DFT results

When neutral v$_\text{N}$ (next to 3 Si) in Zr$_3$Si$_3$N$_8$ [R3, no. 146] (supercell of 28 atoms) is calculated with DFT (PBEsol), the net spin magnetization integrated over the cell is 1 μ_B and the largest single-site spin moment (m$_{max}$) is 0.032 μ_B.
We ran r²SCAN+D3(BJ) on ordered In$_{0.5}$Ga$_{0.5}$Te [P$\bar{6}$m2, no. 187] and found that its elastic constant C$_{33}$ is 27.51 GPa, its elastic constant C$_{44}$ is 7.10 GPa and its Poisson's ratio (Voigt–Reuss–Hill average) is 0.245.
We ran DFT-LDA on AlBN2 [P-6m2] and found that its volume per atom is 10.7 Å³ per atom.
When the (1 0 0) surface plane of LaSi$_2$NbO$_8$ [I$\bar{4}$m2, no. 119] (6.9-Å-thick slab) is calculated with DFT (PBE), the surface energy is 0.38 J/m².
We ran DFT (PBEsol) on the (110) surface of YCu [Pm-3m] (12.1 Å film) and found that its average DOS within approximately ±0.2 eV of the Fermi level is 0.734 states/eV per atom.
We ran DFT-LDA on Ga$_7$InAs$_7$Se [P1, no. 1] (middle one of the dopant pairs) (remark: doubtful: it includes the strain energy of another functional's geometry) and found that its pair association energy (negative favors association) is 0.169 eV.
When a neutral Mo vacancy in Mo3IrO8 [R-3] (24-atom cell) is calculated with DFT (PBE), the average outward relaxation of the first-neighbor shell around the defect is 0.323 Å and the maximum host-atom displacement is 0.360 Å.
When neutral v$_\text{Se}$ (site 2 of 6) in Al$_2$GaInSe$_6$ [P1, no. 1] (supercell of 30 atoms) is calculated with DFT (PBEsol), the theoretical max. energy gap near E$_F$ is 0.969 eV and the theoretical ε(lowest unoccupied) − ε(highest occupied) is 0.969 eV.
We ran DFT (PBE) on SnS [Pnma, no. 62] and found that its theoretical energy gap is 0.64 eV. Experiment gives it a band gap of 1.01 eV (powder, diffuse reflectance spectroscopy).
We ran HSE06@PBE on the (11$\bar{2}$0) surface plane of ordered Cs$_{0.5}$Rb$_{0.5}$I [R$\bar{3}$m, no. 166] (13.5-Å-thick slab) and found that its valence band maximum below the vacuum level is 5.84 eV.
We ran PW91 on the (1 0 0) surface plane of orthorhombic MgSiN$_2$ (13.3-Å-thick slab) and found that its conduction band minimum below the vacuum level is 2.63 eV.
We ran r2SCAN meta-GGA on neutral v$_\text{Si}$ (site 1 of 6) in ordered Zr$_{0.25}$Ti$_{0.75}$Si$_2$ [Cm, no. 8] (supercell of 24 atoms) and found that its average DOS within approximately ±0.4 eV of the Fermi level is 0.313 states/eV per atom.
We ran DFT (PBE) on an isolated sheet of AgP$_2$VSe$_6$ [C2, no. 5] (1 ML) and found that its net magnetization is 0.20 μB/atom.
When Ti$_\text{Sc}$ in Sc$_2$O$_2$S [P6$_3$/mmc, no. 194] (with 25% titanium) is calculated with r2SCAN meta-GGA, the net spin magnetization integrated over the cell is 1 μ_B and the largest single-site spin moment (m$_{max}$) is 0.694 μ_B.
We ran PBE+D3(BJ) on neutral v$_\text{Zn}$ in Al$_2$ZnSiO$_6$ [P$\bar{3}$m1, no. 164] (40-atom supercell, referenced to the pure elements) and found that its energy of formation is 5.45 eV.
When a (10$\bar{1}$1) surface slab of Mg (approximately 11 Å thick, with Li on the outermost Mg sites) is calculated with DFT (PBE), the average DOS within approximately ±0.2 eV of the Fermi level is 0.455 states/eV per atom.